Calculated properties

[r²SCAN+U] NaMnCrBr6 [R3]: volume = 27 Å³/atom
[DFT-PBE] Nb5Te4 [I4/m]: volume = 22 Å³/atom [measured: volume 21.63 Å³/atom (diffraction)]
[DFT-r2SCAN] LiFe4AlO8 [C2/m]: volume = 10 Å³/atom
[DFT-r2SCAN] K2LaNpO6 [I4/m]: volume = 17 Å³/atom
[DFT-r2SCAN] MnCo2Te [Fm-3m]: volume = 14 Å³/atom
[r²SCAN+rVV10] Tl2BrCl [Pmn2_1]: volume = 31 Å³/atom
[DFT-r2SCAN] Al2SiO2N2 [Cmc21]: volume = 12 Å³/atom
[DFT-r2SCAN] V2Re [P-3m1]: volume = 14 Å³/atom
[r²SCAN+rVV10] Sb2O3 (antimony(III) oxide) [P321]: volume = 22 Å³/atom [measured: Sb2O3 (Fd-3m): volume 17.10 Å³/atom (diffraction)]
[r²SCAN+U] Cs2KCeI6 [Fm-3m]: volume = 54 Å³/atom
[r²SCAN+U+rVV10] Pb2MnNbO6 [Cm]: volume = 13 Å³/atom
[PBE0] Cs2PbZnF6 [Fm-3m]: volume = 19 Å³/atom
[r²SCAN+rVV10] K2NbTlPo4 [I-42m]: volume = 39 Å³/atom
[r²SCAN+rVV10] MgZnTeSe [R3m]: volume = 27 Å³/atom
[DFT-r2SCAN] Li2AuB2 [P-6m2]: volume = 11 Å³/atom
[r²SCAN+rVV10] KLiSi2O5 [P2_1]: volume = 13 Å³/atom [measured: volume 12.99 Å³/atom (150 K, diffraction)]
[DFT-PBE] B2 ZrPd: volume = 19 Å³/atom
[PBE0] RbClO4 (rubidium perchlorate) [I4_1/amd]: volume = 17 Å³/atom [measured: RbClO4 (Pnma): volume 16.82 Å³/atom (diffraction)]
[r²SCANh] PbSO3 (lead sulfite) [P2_1/m]: volume = 15 Å³/atom [measured: volume 14.77 Å³/atom (diffraction)]
[DFT-PBE] Bi2Ge2Sb2Te5 [R-3m]: volume = 32 Å³/atom
[DFT-r2SCAN] CeNCl [P4/nmm]: volume = 18 Å³/atom
[DFT-r2SCAN] Sr2NiIrO6 [I4/m]: volume = 12 Å³/atom
[r²SCAN+U] Li2Ni3F8 [Pmna]: volume = 11 Å³/atom
[HSEsol] Cs2RbI3 [P4/mmm]: volume = 45 Å³/atom